DFT (r2SCAN) gives W_Zn (q = 0) in tetragonal Nb6WZn (I4/mmm) (supercell of 32 atoms) a mean outward shift of the defect site's first shell of neighbours of -0.024 Å and a largest shift of a host atom of 0.059 Å. rev-vdW-DF2 predicts that CdHgO2 (Pmmn) has a volume of 14 Å³ per atom. When CdHgO2 (C2/m) is measured, the volume is 15.04 Å³/atom (diffraction). DFT (PBEsol) predicts that Cd3HgS4 (Amm2) has a bulk modulus of 61 GPa. DFT (PBEsol) predicts that trigonal C4SiTa2Zr (P3m1) has a density of states within about 0.4 eV of the Fermi level of 0.446 states/eV per atom. DFT (r2SCAN) predicts that a neutral O interstitial in ZnIn2TiO6 (R3) (40-atom cell, from the pure elements) has a defect formation energy of 1.5 eV. DFT-LDA predicts that the (11-20) surface of Cd2In2O5 (R3m) (3.5 Å film) (remark: doubtful: it includes the strain energy of another functional's geometry) has a surface energy of 0.9 J/m². WC predicts that Cs3Bi3S3Te2Se (Cm) (remark: doubtful: it includes the strain energy of another functional's geometry) has an energy of formation of -0.7 eV per atom. optB88-vdW predicts that orthorhombic Ca2SrTe3 (Immm) has a theoretical smallest direct gap of 2.301 eV. DFT (r2SCAN) gives N_O in rhombohedral C2MgMnO6 (R-3) (1 out of 18) a lattice constant a of 4.674 Å, a lattice constant c of 15.21 Å, a mean distance from the doped site to its nearest neighbour of 1.312 Å and a change in volume per atom of -1.240 %. DFT (PBEsol) gives a (110)-oriented surface of tetragonal GaInTi2 (P4/mmm) (8.1 Å thin film) a work function of 4.1 eV. DFT (r2SCAN) predicts that Nb_Zr in rhombohedral N2YZr (R-3m) (1 out of 7) has a substitution energy of 1.7 eV. hybrid DFT (HSE06) predicts that tetragonal Ag4Ca2Ge3Sc (P-4m2) has a theoretical band gap of 0.0 eV. DFT-LDA gives a (110)-oriented surface of orthorhombic C2Ge3 (Imm2) (4.9 Å thin film) (remark: doubtful: it includes the strain energy of another functional's geometry) a surface energy of 2.0 J/m². DFT (PBEsol) predicts that rhombohedral Ca2CuPt3 (R-3m) has a theoretical band gap of 0.0 eV. DFT (r2SCAN) predicts that a (010)-oriented surface of orthorhombic CuGa6Pd5 (Cmmm) (6.5 Å thin film) has a work function of 4.8 eV. HSE06+D3(BJ) gives Cu_i (q = 0) in orthorhombic AsCuSe2 (Pnma) (32-atom supercell, referenced to the pure elements) (remark: doubtful: it includes the strain energy of another functional's geometry) a defect formation energy of 0.7 eV.